First-principles data

beta-AlK3F6 (#87) was studied in PBE0, where its ΔHf equals -3.31 eV/atom. In experiments on AlK3F6 (I41/a), the formation enthalpy is -3326.3 kJ/mol (298 K). delta-TiH2 (Fm-3m) was studied in MS2, where its ΔHf equals -0.57 eV/atom. Measurements on it find a formation enthalpy of -0.4502 eV/atom (reaction calorimetry with H2 gas at 323 K). Ni12Yb2P7 (#174) was studied in r2SCAN, corrected for spin-orbit coupling, where its ΔHf equals -0.78 eV/atom. rutile (TiO2) was studied in rVV10, where its ΔHf equals -3.24 eV/atom. Measurements on TiO2 (P42/mnm) find a formation enthalpy of -945 kJ/mol, or -3.26 eV/atom (rutile, 298.15 K). L12 LaPd3 (Pm-3m) was studied in BLYP, where its ΔHf equals -0.86 eV/atom. Within HSEsol, Cr2SiO4 (Fddd) is found to have a ΔHf of -2.41 eV/atom. C14 Mn2Hf was studied in revTPSS, where its ΔHf equals -0.27 eV/atom. As measured, it has a formation enthalpy of -60.9 kJ/mol (powder, high-temperature direct synthesis calorimetry). Within HSE, Heusler InZrPd2 is found to have a ΔHf of -0.86 eV/atom.